DFT results

Crystal	Symmetry	System	experiment	Functional	Result
Ba4Ga4SnSe12	P-421c	-	a = 13.607, c = 6.51 Å (tetragonal)	hybrid DFT (HSE06)	lattice constant a 13.827 Å; lattice constant c 6.515 Å
β-KBH₄	-	-	KBH4 (Fm-3m): formation enthalpy -227.4 kJ/mol, or -0.3928 eV/atom (298 K)	PET-OMat (a learned potential that was trained on PBE), at its own relaxed structure and not DFT's	energy of formation -0.39 eV per atom
BaMn₂As₂	I4/mmm	-	ordered moment 3.88 μB (tetragonal ThCr2Si2-type, for Mn, 10 K, neutron powder diffraction)	vdW-DF3-opt2	spin moment of Mn 3.22 μB
EuSe₂	I4/mcm	-	saturation moment per atom 2.333 μB (tetragonal, single crystal, in a saturating field, 2 K, isothermal magnetisation)	vdW-DF2	net moment 2.32 μB per atom
Ba₃NiTa₂O₉	P3̄m1	-	volume 13.53 Å³/atom (diffraction)	PBE+U	volume 13.9 Å³ per atom
InP	-	-	bulk modulus 71.1 GPa (zincblende, 300 K, derived from measured elastic constants, ultrasonic wave velocity)	AM05	bulk modulus 65 GPa
HfMo₂	Fd3̄m	-	-	hybrid DFT (HSE06)	net moment 0.00 μB per atom
delta-Ni₂Si	-	-	Young's modulus 160.88 GPa	DFT (r2SCAN)	isotropic shear modulus 73.1 GPa; isotropic Young's modulus 197 GPa; isotropic Poisson's ratio 0.347; elastic constant C11 250 GPa; elastic constant C12 160 GPa; elastic constant C13 158 GPa
perovskite KCoF₃	-	-	ordered moment 3.33 μB (powder, for Co, neutron diffraction)	r2SCAN+U	spin moment of Co 2.63 μB
perite (PbBiO₂Cl)	-	structure from r2SCAN relaxation	optical gap 2.45 eV (at an unstated temperature, by diffuse reflectance, on a powder)	HLE17	computed least direct gap 2.92 eV
CuCd(SeO₃)₂	P2₁/c	structure from r2SCAN relaxation	-	LC-ωPBE	computed band gap 9.23 eV
colquiriite-type LiSrAlF₆	-	-	-	r2SCAN+rVV10	bulk modulus 68 GPa
Hf3Ge2	P4/mbm	-	-	optB86b-vdW	volume 18.6 Å³ per atom
FeSb₂O₄	P4₂/mbc	-	-	DFT-PBEsol	energy of formation -1.19 eV per atom
CeSi	Pnma	-	-	DFT (LDA)	energy of formation -0.58 eV per atom
CrF₂	P2₁/c	-	formation enthalpy -778 kJ/mol (298 K)	rVV10	energy of formation -2.33 eV per atom